Simulation summary

Formula  Space group  System  Theory  Remark  Result  experimental value
AgGa2Si5  C2/m  -  DFT (PBEsol)  -  average distance from the Si site to its 12 nearest neighbors 2.860 Å  -
VRh  P2/m  (001) biaxial strain, ε = +1%  DFT (PBEsol)  -  D(E) averaged from about 0.2 eV below to about 0.2 eV above EF 0.757 states/eV per atom; E_strained − E_unstrained 3.854 meV atom⁻¹; ⟨σ∥⟩ (tension positive) 4.448 GPa  -
SrCu2O2  I41/amd  uniaxial strain ∥ [001]: +2%, transverse dimensions constant  r2SCAN meta-GGA  -  E_strained − E_unstrained 3.584 meV atom⁻¹; uniaxial stress σ (positive in tension) 3.773 GPa  -
LiScIrAs  F-43m  -  DFT (PBEsol)  -  V/N 14.7 Å^3/atom  -
IrPdNi2Si2  P4mm  -  r2SCAN meta-GGA  -  D(E) averaged from about 0.2 eV below to about 0.2 eV above EF 0.343 states/eV per atom  -
ZrNbRu2  P4/mmm  -  DFT-LDA  -  V/N 15.9 Å^3/atom  -
YNiAl5  P4/mmm  -  DFT (PBEsol)  -  lowest optical-branch frequency at the BZ center (negative for an imaginary mode) 154.5 cm^-1; phonon resistivity ρph perpendicular to c at T = 300 K 8.650 uOhm cm; c-axis resistivity due to electron-phonon scattering at 300 K 21.76 uOhm cm; total EPC strength λ 0.245; mean free path le of conduction electrons at 300 K 14.63 nm  -
InAlP2  I-42d  -1.5% biaxial strain in the (001) plane  DFT (PBEsol)  -  lowest optical-branch frequency at the BZ center (negative for an imaginary mode) 77.05 cm^-1  -
HfZr3CN3  Pm-3m  -  HSE06 hybrid DFT  doubtful: it includes the strain energy of another functional's geometry  formation energy -1.71 eV/atom  -
AgSnSeF  P4/nmm  -  DFT (PBEsol)  -  lowest optical-branch frequency at the BZ center (negative for an imaginary mode) -61.40 cm^-1  -
MoHf2C3  P3m1  -  HSE06 hybrid DFT  -  bulk modulus B0 191 GPa  -
K2NiF4-type Rb2ZnF4  -  -  AM05  -  theoretical smallest direct gap 5.571 eV  -
wolframite-type MgWO4  P2/c  (001) biaxial strain, ε = +1%  DFT (PBEsol)  -  E_strained − E_unstrained 1.659 meV atom⁻¹; ⟨σ∥⟩ (tension positive) 2.380 GPa  -
RbIO3  R3m  -  DFT (PBEsol)  -  lowest optical-branch frequency at the BZ center (negative for an imaginary mode) 78.56 cm^-1; ε∞ (isotropic average) 3.917; orientationally averaged refractive index in the long-wavelength limit 1.979; optical anisotropy Δn (ne − no) -0.154  -
MgCd3S2Te2  Pm  lattice fixed to that of MgZn3S2Te2  r2SCAN meta-GGA  -  average nearest-neighbour interatomic distance 2.466 Å; average distance from the Cd site to its 4 nearest neighbors 2.561 Å  -
Ga2Te5  I4/m  -  DFT (PBEsol)  -  lowest optical-branch frequency at the BZ center (negative for an imaginary mode) 60.07 cm^-1; orientation-averaged phonon thermal conductivity at 300 K 2.469 W/(m K); κL (⊥ c, 300 K) 2.199 W/(m K); lattice thermal conductivity parallel to c (300 K) 3.007 W/(m K); average κL at 300 K (isotopically pure) 2.513 W/(m K)  -
Y2CdCu3  P4mm  -  DFT (PBEsol)  without LO-TO splitting  highest optical phonon frequency at Γ 197 cm^-1  -
ordered Cd0.625Hg0.375S  P3m1  -  HSE06 hybrid DFT  -  formation energy -0.59 eV/atom  -
CsCl  P63/mmc  -  DFT (PBEsol)  -  theoretical band gap 4.82 eV  CsCl (Pm-3m): band gap = 8.3 eV
HfTi2  P-62m  -  GAM  -  V/N 19.3 Å^3/atom  -
LuSbO4  Cmmm  -  DFT (PBEsol)  doubtful  ε∞ (isotropic average) 4.494; orientationally averaged refractive index in the long-wavelength limit 2.120  -
HfCuNi  I4mm  -  DFT (PBEsol)  -  lowest optical-branch frequency at the BZ center (negative for an imaginary mode) 169.2 cm^-1; phonon resistivity ρph perpendicular to c at T = 300 K 15.54 uOhm cm; c-axis resistivity due to electron-phonon scattering at 300 K 17.88 uOhm cm; total EPC strength λ 0.272; mean free path le of conduction electrons at 300 K 9.911 nm  -
ordered AuBr1.5Cl0.5  Pm  at 2 GPa  HISS  doubtful: the run may have ended in a false, metastable or unconverged electronic or spin state  theoretical band gap 0.00 eV  -
ordered GaSe0.5S0.5  P2/m  -  r2SCAN meta-GGA  -  theoretical smallest direct gap 1.972 eV  -
In3AlP3Sb  R3m  -  vdW-DF2  -  GH 23.64 GPa; polycrystalline Young's modulus (Hill) 60.11 GPa; c11 76.62 GPa; c12 29.35 GPa; c13 23.41 GPa; c33 89.21 GPa  -
MgNi2Ga  P4/mmm  -  HISS  doubtful: it relaxed to a cell whose proportions differ from the given one's by over 8%  D(E) averaged from about 0.2 eV below to about 0.2 eV above EF 0.295 states/eV per atom; ⟨vF⟩ 8.504 10⁵ m/s; GH 50.49 GPa; polycrystalline Young's modulus (Hill) 135.0 GPa; c11 242.8 GPa; c12 50.90 GPa  -
BaSr3Pd4Ag2  C2  -  GAM  -  formation energy -0.33 eV/atom  -
TaRhZn2  P4mm  -  HSE06 hybrid DFT  -  V/N 15.0 Å^3/atom  -
InHCl2  R-3m  -  r2SCAN meta-GGA  without LO-TO splitting  highest optical phonon frequency at Γ 742 cm^-1  -
Rb2TeCl4I2  I4/m  on the lattice of Cs2TeCl4I2  HSE06 hybrid DFT  -  theoretical smallest direct gap 2.725 eV  -
ZrO2  P42/nmc  -  r2SCAN meta-GGA  -  calculated density 6.035 g/cc; average nearest-neighbour interatomic distance 2.074 Å; lattice parameter a 3.601 Å; mean separation ⟨d⟩ between zirconium and its 4 closest neighbors 2.074 Å  density = 6.1 g/cm³ (tetragonal, high-temperature form), a = 3.596, c = 5.177 Å (diffraction)
SrCoO6Br  P312  lattice fixed to that of SrCoO6I  DFT (PBEsol)  without LO-TO splitting  highest optical phonon frequency at Γ 670 cm^-1  -